| crystal | space group | system | theory | remark | result | measured |
|---|---|---|---|---|---|---|
| CdZnTe2 | Cm | -1.5% biaxial strain in the (001) plane | DFT (r2SCAN) | - | first-shell Cd bond distance (max.) 2.836 Å; (001) out-of-plane strain 1.484 % | - |
| rhombohedral BiBa<sub>2</sub>SbO<sub>6</sub> | - | - | DFT (r2SCAN) | - | formation energy -2.24 eV per atom | - |
| cubic NbLuPb<sub>2</sub>O<sub>6</sub> | Fm-3m | - | MACE-MPA-0 (machine-learned potential) | - | V/N 14.6 Å³/atom | - |
| monoclinic Sn<sub>2</sub>NiCo<sub>2</sub>S<sub>2</sub> | C2/m | -1% uniaxial strain along [001] | DFT (PBE) | - | density of states within about 0.2 eV of the Fermi energy 0.858 states/eV per atom; energy relative to the unstrained structure 0.615 meV atom⁻¹; uniaxial stress (+ tensile, − compressive) -1.256 GPa | - |
| WTaS<sub>4</sub> | - | 2D slab, +1.5% uniaxial strain in its plane, at right angles to a shortest lattice vector | DFT (r2SCAN) | without LO-TO splitting | highest Γ-point phonon frequency 403 cm^-1 | - |
| tetragonal RuSrO<sub>3</sub> | I4/mcm | - | MACE-MPA-0 (machine-learned potential) | - | V/N 12.5 Å³/atom | RuSrO3 (Pnma): volume = 12.08 Å³/atom (diffraction) |
| rhombohedral Mg<sub>2</sub>Ag<sub>2</sub>CO | R3m | +1.6% biaxial strain in the (0001) plane | DFT (PBEsol) | - | (0001) out-of-plane strain -1.411 % | - |
| In3AlP3As | Amm2 | - | DFT (PBE) | - | density of states within about 0.2 eV of the Fermi energy 0.516 states/eV per atom | - |
| monoclinic VLuO<sub>4</sub> | P2<sub>1</sub> | on the lattice of LuNbO4 | DFT (PBE) | doubtful | hole effective mass (harmonic mean over directions) 2.153 m₀ | - |
| tetragonal RuTiSr<sub>2</sub>O<sub>6</sub> | P4/mmm | +0.8% biaxial strain in the (001) plane | DFT (PBEsol) | - | unit-cell parameter a 3.915 Å; c-axis lattice parameter 7.804 Å; crystallographic density D<sub>x</sub> 5.833 g/cm^3; mean NN distance 2.103 Å; shortest O–neighbor distance in the first coordination shell 1.923 Å; first-shell O bond distance (max.) 1.979 Å | - |
| tetragonal SnPbGe<sub>2</sub> | P-4m2 | - | DFT (PBEsol) | - | density of states within about 0.2 eV of the Fermi energy 0.106 states/eV per atom | - |
| rhombohedral Al<sub>4</sub>GaIn<sub>3</sub>O<sub>12</sub> | R3 | at 10 GPa | MACE-MPA-0 (machine-learned potential) | - | V/N 9.8 Å³/atom | - |
| R-Nb<sub>2</sub>O<sub>5</sub> | - | -1% uniaxial strain along [100] | HSE06@PBE | - | calculated band gap 4.11 eV | unstrained Nb2O5 (phase not stated): band gap = 3.4 eV (approximate) |
| trigonal PdCo | P-3m1 | - | DFT (PBEsol) | - | magnetic moment 1.06 μB/atom | PdCo (Fm-3m): saturation moment per atom = 1.16 μB (extrapolated to 0 K and infinite field, magnetic induction) |
| monoclinic HfSi<sub>3</sub>O<sub>8</sub> | C2 | +0.8% uniaxial strain along [001] | DFT (PBE) | - | effective mass of electrons 0.62 m₀ | - |
| Ga3PAs2 | Imm2 | -0.75% uniaxial strain along [001] | DFT (PBE) | without LO-TO splitting | highest Γ-point phonon frequency 341 cm^-1 | - |
| hexagonal In<sub>2</sub>CuGeO<sub>6</sub> | P-6m2 | - | DFT (PBE) | doubtful | V/N 12.4 Å³/atom | - |
| Sn2TiSiO8 | I-4m2 | - | revPBE | - | effective mass of electrons 0.43 m₀ | - |
| NaCl-type WN | - | - | DFT (PBEsol) | - | crystallographic density D<sub>x</sub> 16.41 g/cm^3; mean NN distance 2.155 Å; unit-cell parameter a 4.311 Å; minimum distance from W to any other atom 2.155 Å | a = 4.12 Å (cubic, powder X-ray diffraction); WN (hexagonal, P-6m2): density = 15940 kg/m³ |
| trigonal AgRbCl<sub>2</sub> | P-3m1 | - | PET-OMat-S (machine-learned potential) | - | elastic constant C<sub>11</sub> 33.38 GPa; elastic constant C<sub>12</sub> 20.42 GPa; elastic constant C<sub>13</sub> 16.82 GPa; elastic constant C<sub>33</sub> 47.26 GPa; elastic constant C<sub>44</sub> -0.60 GPa | - |
| tetragonal TaSbO<sub>5</sub> | I4mm | - | SevenNet-l3i5+D3(BJ) (machine-learned potential) | without LO-TO splitting | highest Γ-point phonon frequency 998 cm^-1 | - |
| trigonal GaInAsSb | P3m1 | - | DFT (PBEsol) | - | unit-cell parameter a 4.301 Å; c-axis lattice parameter 7.091 Å; crystallographic density D<sub>x</sub> 5.574 g/cm^3; mean NN distance 2.553 Å | - |
| tetragonal WPbLi<sub>2</sub>O<sub>6</sub> | P4/m | - | revPBE | - | V/N 12.7 Å³/atom | - |
| CdCl2 | - | sheet | DFT (PBEsol) | - | mean 2D Young's modulus 27.11 N/m | - |
| orthorhombic AlGaTi<sub>2</sub> | Cmmm | +1.5% uniaxial strain along [010], other dimensions held | DFT (PBE) | - | mean NN distance 2.815 Å; shortest Al–neighbor distance in the first coordination shell 2.815 Å; first-shell Al bond distance (max.) 2.856 Å | - |
| cubic CdLi<sub>3</sub> | Fm-3m | - | DFT (PBEsol) | doubtful: the k-mesh, or the interpolation on it, may be too coarse | density of states within about 0.2 eV of the Fermi energy 0.443 states/eV per atom; Fermi-surface average of v<sub>F</sub> 7.845 10⁵ m/s | - |
| tetragonal InSc<sub>4</sub>Y<sub>2</sub>N<sub>7</sub> | I4mm | +1.5% shear strain between [100] and [001] | MACE-MPA-0+D3(BJ) (machine-learned potential) | - | energy relative to the unstrained structure 1.222 meV atom⁻¹; τ 2.091 GPa | - |
| In7AlN8 | Pm | +1% biaxial strain in the (001) plane | DFT (PBE) | - | energy relative to the unstrained structure 2.189 meV atom⁻¹; mean in-plane normal stress in the tension-positive convention 2.401 GPa | - |
| monoclinic SnSSe | C2/m | -1% uniaxial strain along [010] | PBEsol0 | - | calculated smallest valence-to-conduction band gap at the same k-point 2.291 eV | - |
| GaAlPSb | P3m1 | - | PET-OMAD-S (machine-learned potential) | - | V/N 24.4 Å³/atom | - |
| hexagonal FeSc<sub>6</sub>Te<sub>2</sub> | P-62m | - | DFT (PBEsol) | - | V/N 20.9 Å³/atom | - |
| C36 Co<sub>2</sub>Ti | - | - | optB86b-vdW | - | calculated band gap 0.00 eV | - |